First-principles data

Zn2MgO3 in #164, ε_biax = +4.5% in the (0001) plane by PBE+D3(BJ) => volume 10.3 Å³/atom
B3NPAs in P3m1 by GGA-PBE => volume 10.6 Å³/atom
CsNaH2 in R-3m by PET-OMat-S (machine-learned potential) => volume 22.8 Å³/atom
Hf2PbSiO8 in #156 by SevenNet-0 (machine-learned potential) => volume 28.0 Å³/atom
ordered Na0.5Li0.5Se in #187 by GGA-PBEsol => volume 21.9 Å³/atom
ordered TiSi0.5Ge0.5 in #10, -3.6% uniaxial strain parallel to [100] by GGA-PBE => volume 15.1 Å³/atom
Li4GeCO6 in C2, at 12 GPa by SevenNet-l3i5 (machine-learned potential) => volume 8.9 Å³/atom
ordered Sn0.125Ge0.125Si0.75 in #8 by GFN1-xTB (tight binding) => volume 23.3 Å³/atom
NiAs-type beryllium telluride in #194 by WC => volume 18.9 Å³/atom
WNbTaC3 in #156, ε_biax = -1.5% in the (0001) plane by GGA-PBE => volume 10.8 Å³/atom
ordered Mg0.2Cd0.8Ag in #123, ε_biax = -1% in the (110) plane by PET-OMAD-S (machine-learned potential) => volume 17.8 Å³/atom
AlGaSe3 in #8 by MACE-MPA-0 (machine-learned potential) => volume 23.2 Å³/atom
B2 RhIn by MACE-MPA-0 (machine-learned potential) => volume 17.0 Å³/atom [measured: volume 16.32 Å³/atom (diffraction)]
VHfTa2C2 in Amm2, at 6 GPa by DFT-LDA => volume 12.7 Å³/atom
AlSc5N6 in #8 by GGA-PBEsol => volume 12.7 Å³/atom
TiTa7Al2C6 in P3m1, -1.5% biaxial strain in the (0001) plane by GGA-PBEsol => volume 12.3 Å³/atom
Ti2ScRbO6 in #121 by GGA-PBE => volume 11.6 Å³/atom
Sn4InPdY2 in #123, -1.5% uniaxial strain parallel to [110] by PET-OMat-S (machine-learned potential) => volume 24.0 Å³/atom
Ru4GeSi3 in R3, -1.5% uniaxial strain along [0001] by r²SCAN => volume 13.3 Å³/atom
Ag2RbSbTe4 in #121 by GGA-PBEsol => volume 35.2 Å³/atom
SrPbBiTaO6 in Amm2, Amm2 order with 0% unlike pairs by SevenNet-0 (machine-learned potential) => volume 17.4 Å³/atom
silicon(IV) oxide in #5 by r²SCAN => volume 17.0 Å³/atom [measured: SiO2 (P3221): volume 12.55 Å³/atom (diffraction)]
GaAl2P3 in I-4m2, +1% biaxial strain in the (100) plane by GGA-PBEsol => volume 20.6 Å³/atom
AlGa2As3 in #44, -1.6% uniaxial strain parallel to [010] by PET-OMat-S (machine-learned potential) => volume 23.5 Å³/atom
Hf2GeSiTe2 in #115, ε_biax = +2% in the (001) plane by r²SCAN (remark: doubtful: it relaxed to a cell whose proportions differ from the given one's by over 8%) => volume 23.7 Å³/atom
wurtzite InAs in P63mc by GFN1-xTB (tight binding) => volume 28.1 Å³/atom [measured: InAs (F-43m): volume 27.79 Å³/atom (diffraction)]
MoHfN2 in #58, +1% uniaxial strain parallel to [010] by GGA-PBEsol => volume 10.8 Å³/atom
tungsten triselenide in #221 by r2SCAN+D3(BJ) => volume 29.4 Å³/atom
CdV2Se4 in Fd-3m by GGA-PBEsol => volume 22.1 Å³/atom
BAlPSb in #160, under 4 GPa by GGA-PBEsol => volume 16.9 Å³/atom
Al2Ga2PAs3 in #115, ε_biax = +1% in the (001) plane by GGA-PBEsol => volume 22.3 Å³/atom
BaCaPI in Pmm2 by GGA-PBEsol => volume 44.2 Å³/atom